Simulation summary

Ga₅PAs₄ (Imm2), +3% biaxial strain in the (001) plane, other dimensions held by r2SCAN meta-GGA -> strain energy per atom 19.78 meV/atom, average of the two in-plane principal stresses (tension taken as positive) 4.552 GPa
AuCuIn₂Sb₄ (P3m1) by PET-MAD-S 1.6 (machine-learned potential) -> formation energy 0.02 eV per atom
YAu₂Cu₃O₆ (C2/m) by MACE-MPA-0 (machine-learned potential) -> VRH shear modulus G 15.34 GPa, modulus of elasticity (Hill average) 43.24 GPa, polycrystalline Poisson's ratio ν (Hill average) 0.409, longitudinal acoustic velocity (polycrystalline average) 3.793 km/s, S-wave velocity of the polycrystalline material 1.486 km/s, Debye characteristic temperature from elastic data 201.9 K
antifluorite rubidium monoxide (Fm3̄m) by r2SCAN meta-GGA -> VRH shear modulus G 10.51 GPa, modulus of elasticity (Hill average) 28.02 GPa, C11 63.42 GPa, C12 10.30 GPa, C44 4.99 GPa
SrVF₆ (Fm3̄m) by r2SCAN meta-GGA -> volume 19.3 A^3/atom
In₄NAs₃ (P3m1), +2% uniaxial strain along [0001] by SevenNet-l3i5 (machine-learned potential) -> strain energy per atom 2.898 meV/atom, uniaxial stress (tension positive) 1.825 GPa
Ba₃In₂O₆ (I4/mmm), +0.75% uniaxial strain along [100] by DFT (PBEsol) -> computed E_gap 0.95 eV; vs lab value: unstrained Ba3In2O6 (tetragonal, I4/mmm): band gap 2.8 eV (powder)
MgSb₂O₆ (magnesium antimonate) (P4̄2₁m) by DFT (PBEsol) -> volume 11.7 A^3/atom; vs lab value: MgSb2O6 (P42/mnm): volume 10.97 Å³/atom (diffraction)
C₄O₆ (P2₁/c) by r2SCAN+D3(BJ) -> electron effective mass m* 0.75 mₑ
Ni₇PtSn₈ (P3̄m1) by HISS -> computed E_gap 0.00 eV
C4H3BrN2 (P21/c), at 4 GPa by HSE06+D3(BJ) -> computed Eg^dir 4.224 eV
m-lanthanum niobate, +2.25% shear strain between [100] and [010] by DFT (PBEsol) (remark: doubtful) -> directionally averaged hole effective mass (harmonic mean) 1.913 mₑ
Rb₂ZrI₃Br₃ (R3̄m), at 1 GPa by DFT (PBEsol) -> volume 35.5 A^3/atom
Be₈HfTa₃ (Fmmm) by PET-MAD-S 1.6 (machine-learned potential) -> K0 148 GPa
RhCu₃Ag₂ (Amm2) by DFT (PBEsol) -> formation energy 0.14 eV per atom
rh-indium(III) oxide, -4.5% uniaxial strain along [1-100], other dimensions held by BLYP -> electron effective mass m* 0.18 mₑ; vs lab value: unstrained In2O3 (Ia-3): electron mass 0.3 m_e (crystalline)
Ba3Mn2O5 (Immm) by r2SCAN meta-GGA -> formation energy -2.52 eV per atom
SrHg₂InBi (C2/m), -1% biaxial strain in the (010) plane by BEEF-vdW (remark: doubtful) -> N(E) within ~0.2 eV of EF 0.255 states/eV per atom
CuSn₂O₃ (P4mm), +1.5% uniaxial strain along [110] by rev-vdW-DF2 -> volume 16.3 A^3/atom
KBiN2 (Fd-3m) by TASK -> optical reflectance for 589 nm light 19.00 %, real refractive index (589 nm) 1.290, optical extinction coefficient at a wavelength of 589 nm 1.061, real refractive index (193 nm) 1.552, optical extinction coefficient at a wavelength of 193 nm 0.649
Pb₅H₁₀N₂Te₂ (C2/c), at 6 GPa by rVV10 -> computed Eg^dir 0.965 eV
TaWCo₆ (I4mm) by r2SCAN meta-GGA -> N(E) within ~0.2 eV of EF 0.875 states/eV per atom
BaPd2Zn (Pmmn) by DFT (PBEsol) (remark: without LO-TO splitting) -> highest Γ-point phonon frequency 228 cm⁻¹
InAlSb₂ (P6₃mc) by DFT-LDA -> N(E) within ~0.2 eV of EF 0.356 states/eV per atom
Mg₄HgSe₅ (R3̄m) by HSE06 hybrid DFT -> computed Eg^dir 1.484 eV, median photon energy of the optical transitions 5.909 eV
Sr2HfNiO6 (P4/mmm), -2.25% biaxial strain in the (110) plane, other dimensions held by PBEsol+DMFT -> maximum dynamically screened moment of a d shell in the paramagnetic state 0.153 μB, maximum instantaneous local moment of a d shell 1.219 μB, mass enhancement m*/m 1.147
TaPt₂ (Immm) by DFT (PBEsol) (remark: without LO-TO splitting) -> highest Γ-point phonon frequency 173 cm⁻¹
Ir3Mg4 (R-3m) by HSE06 hybrid DFT (remark: doubtful: it relaxed to a cell whose proportions differ from the given one's by over 8%) -> formation energy -0.18 eV per atom
RbAgSiF₆ (P312) by DFT (PBEsol) (remark: doubtful) -> directionally averaged hole effective mass (harmonic mean) 8.199 mₑ, polycrystalline Poisson's ratio ν (Hill average) 0.359, S-wave velocity of the polycrystalline material 1.524 km/s, Debye characteristic temperature from elastic data 197.9 K
C₃H₁₂GaN (R3m), at 2 GPa by rVV10 -> volume 8.1 A^3/atom; vs lab value: C3H12GaN (R3m) at ambient pressure: volume 9.78 Å³/atom (150 K, diffraction)
TiCo₃Ni₂ (Amm2) by DFT (PBEsol) -> magnetic moment 0.55 μB per atom
In₄GaP₂As₃ (Cm) by r2SCAN meta-GGA -> electron effective mass m* 0.04 mₑ